formula & space group & system & measured & method & remark & theoretical smallest direct gap [eV] \\
\hline
Mg$_{2}$CaSb$_{2}$ & P-3m1, no. 164 & uniaxial strain ∥ [11-20]: -1% & - & GW (G0W0@LDA) & - & 2.019 \\
Cd$_{4}$SbB$_{3}$O$_{10}$ & Cm, no. 8 & -1% biaxial strain parallel to (010) & - & HSE06@PBE & - & 4.062 \\
Zn$_{2}$MgO$_{3}$ & P3m1, no. 156 & P3m1 atomic arrangement with 33% mixed pairs & Zn2MgO3 (alloy, P63mc): band gap = 3.99 eV (film, optical transmission) & HSE06@PBE & - & 2.969 \\
WPCl & - & freestanding sheet, biaxial in-plane strain ε = +4% & - & HSE06@PBE & - & 1.276 \\
SnHgBr$_{6}$ & - & freestanding sheet & - & HSE06 hybrid DFT & - & 2.896 \\
Ge5Si3 & P3m1 & - & - & DFT (PBE) & - & 0.354 \\
In$_{2}$YN$_{3}$ & P-3m1, no. 164 & in the YSc$_{2}$N$_{3}$ lattice & - & r2SCAN meta-GGA & - & 1.668 \\
Nb$_{2}$YLaO$_{8}$ & C2, no. 5 & - & - & DFT (PBEsol) & - & 3.703 \\
GeSc$_{2}$Se$_{2}$Te$_{2}$ & I-4m2, no. 119 & - & - & HSEsol & - & 0.941 \\
zinc-blende InP & - & uniaxial [001] strain of +2.4%, laterally clamped & unstrained InP (cubic (-43m), F-43m): band gap = 1.35 eV & PBE+D3(BJ) & - & 0.453 \\
Zr$_{3}$GeO$_{8}$ & Pmmm, no. 47 & uniaxial strain ∥ [010]: +3% & - & HSE06@PBE & - & 2.985 \\
Bi$_{2}$S$_{3}$ & - & freestanding sheet & - & PBE+D3(BJ) & - & 1.479 \\
Sn$_{2}$PbBaO$_{6}$ & P4/mmm, no. 123 & +3.6% [110]/[001] shear strain & - & B3LYP & - & 3.909 \\
ordered Sc$_{0.875}$In$_{0.125}$N & C2/m, no. 12 & - & - & HSE06 hybrid DFT & - & 1.510 \\
Al$_{2}$GaP$_{3}$ & P3m1, no. 156 & - & - & HSE06@PBE & - & 2.979 \\
Pb3SeTe2 & P-3m1 & - & - & DFT (PBE) & - & 0.686 \\
HfSi$_{4}$C$_{5}$ & P3m1, no. 156 & - & - & PBE0 & - & 2.426 \\
rutile (TiO$_{2}$) & - & - & smallest direct gap = 3.2 eV (rutile) & RPBE & - & 1.940 \\
SrC$_{2}$N$_{2}$Se$_{2}$ & C2/c, no. 15 & - & - & HSE06@PBE & - & 4.510 \\
Tl$_{3}$AsS$_{3}$ & R3m, no. 160 & under an applied pressure of 0.5 GPa & - & GW (G0W0@PBEsol) & - & 1.159 \\
ordered Si$_{0.5}$Ge$_{0.5}$ & P2$_{1}$/m, no. 11 & -1% biaxial strain parallel to (001) & - & DFT (PBEsol) & - & 0.326 \\
Cd$_{5}$MgS$_{6}$ & P3m1, no. 156 & in the MgCd$_{5}$Se$_{6}$ lattice & - & PBE+D3(BJ) & - & 1.071 \\
Ge$_{8}$S$_{3}$Se$_{2}$Te$_{3}$ & C2/m, no. 12 & under an applied pressure of 1.5 GPa & - & PBE0 & - & 0.810 \\
ZnSnS$_{2}$ & P-6m2, no. 187 & - & - & DFT-LDA & - & 0.387 \\
YH$_{2}$F & P4/mmm, no. 123 & under an applied pressure of 3 GPa & - & HSE06@PBE & - & 3.652 \\
wurtzite SiC & - & initially wurtzite & SiC (cubic, F-43m): smallest direct gap = 6.0 eV (300 K) & HSE06+D3(BJ) & - & 5.082 \\
β-Ge$_{3}$N$_{4}$ & P6$_{3}$/m, no. 176 & uniaxial strain ∥ [0001]: +1.5% & - & PBEsol0 & - & 4.167 \\
zinc-blende GaP & - & - & smallest direct gap = 2.8 eV (zincblende, Γ15v to Γ1c) & DFT (PBEsol) & - & 1.502 \\
CdSn2O3 & C2/m & - & - & DFT-LDA & - & 1.602 \\
Pb$_{2}$BiNaO$_{6}$ & P4mm, no. 99 & - & - & DFT (PBE) & - & 0.605 \\
ordered InP$_{0.5}$As$_{0.5}$ & P3m1, no. 156 & biaxially strained by +3% in the (0001) plane, cell otherwise fixed & - & DFT (PBEsol) & doubtful: the gap is so narrow that the bands may be crossed or inverted & 0.051 \\
SnI2 & R-3m & - & SnI2 (layered 2H-PbI2 type (1T) monolayer, P-3m1): band gap = 2.9 eV (monolayer, film, scanning tunnelling spectroscopy) & PBE0 & - & 2.924 \\